Calculated properties

When the (001) surface of scheelite-type ReRbO4 (6.5 Å thick film) is calculated with GW (G₀W₀@r2SCAN), the theoretical Eg^dir is 8.691 eV. We ran HSEsol on ordered In0.5Ga0.5S0.25Se0.75 (Pm) and found that its theoretical Eg^dir is 1.475 eV. We ran HSE06+D3(BJ) on a 2D sheet of ordered InSe0.5S0.5 (Imm2) (layer number N = 1) and found that its theoretical Eg^dir is 2.632 eV. When the (11-20) surface of TiLu2MgO6 (R-3) (10.9 Å thick film) is calculated with PBEsol, the theoretical Eg^dir is 3.234 eV. When a 2D sheet of Sn2CaBr6 (C2/m) (2-layer stack) is calculated with LDA, the theoretical Eg^dir is 2.447 eV. When the (001) surface of RbSrCl3 (Pnma) (7.6 Å film) is calculated with PBEsol, the theoretical Eg^dir is 4.635 eV. When a (001) slab of ZnMg2O3 (approximately 13 Å thick, {100} in cubic notation, with mercury replacing the outermost zinc) is calculated with HSE06, the theoretical Eg^dir is 0.947 eV. We ran PBEsol on the (001) surface of CrLa2O6 (C2/c) (8.0 Å thick film) and found that its theoretical Eg^dir is 2.079 eV. Experiment gives bulk CrLa2O6 (C2/c) a band gap of 2.39 eV (powder, diffuse reflectance absorption edge). We ran WC on a (100) slab of MgRb2HF3 (~10 Å thick ({100} of the parent tetragonal lattice), outermost Rb replaced by Cs) (remark: doubtful: the pseudopotential, basis or grid may have caused an error) and found that its theoretical Eg^dir is 4.279 eV. When a 2D sheet of In2S3 (Cmc2_1) (2-layer stack) is calculated with LDA, the theoretical Eg^dir is 1.518 eV. In experiments on bulk In2S3 (β, I41/amd), the smallest direct gap is 2.03 eV (300 K, optical). We ran HISS on the (010) surface of Hg2CdTe3 (Cc) (6.9 Å thick film) and found that its theoretical Eg^dir is 1.864 eV. When the (11-20) surface of Al4CdSb4S (R3m) (8.7 Å thick film) is calculated with HSE06, the theoretical Eg^dir is 1.884 eV. We ran HSE06 on the (100) surface of Ge9C (Imm2) (7.7 Å thick film) and found that its theoretical Eg^dir is 0.737 eV. We ran HSE06 on the (100) surface of LuHOSe (P2_1/m) (5.1 Å thick film) and found that its theoretical Eg^dir is 3.506 eV. When the (10-10) surface of NaICl2 (P63/mmc) (15.2 Å film) is calculated with HSE06, the theoretical Eg^dir is 2.534 eV. When the (010) surface of Pb3MgS3Se (Cm) (8.2 Å thick film) is calculated with PBEsol, the theoretical Eg^dir is 1.484 eV. When the (100) surface of Zr2TiGeO8 (Cmmm) (9.9 Å film) is calculated with HSE06, the theoretical Eg^dir is 2.787 eV. When ordered NaCl0.8Br0.2 (C2/m) is calculated with PBEsol, the theoretical Eg^dir is 4.456 eV. When the (001) surface of TiLu2O5 (Cmcm) (10.3 Å thick film) is calculated with r2SCAN+D3(BJ)-ATM, the theoretical Eg^dir is 3.542 eV. When the (001) surface of TaBa2Li3N4 (C2/c) (19.2 Å thick film) is calculated with r2SCAN, the theoretical Eg^dir is 1.947 eV. When the (101) surface of Cu2BeI4 (I-42m) (15.8 Å thick film) is calculated with SG4, the theoretical Eg^dir is 2.377 eV. We ran HSE06 on the (010) surface of CaRbBrI2 (P2_1/m) (6.9 Å thick film) and found that its theoretical Eg^dir is 4.390 eV. We ran HSE06 on the (11-20) surface of delafossite CuAlO2 (R-3m) (10.0 Å film) and found that its theoretical Eg^dir is 3.063 eV. When Cu2MgSe2 (R-3m) is calculated with optB86b-vdW, the theoretical Eg^dir is 0.170 eV.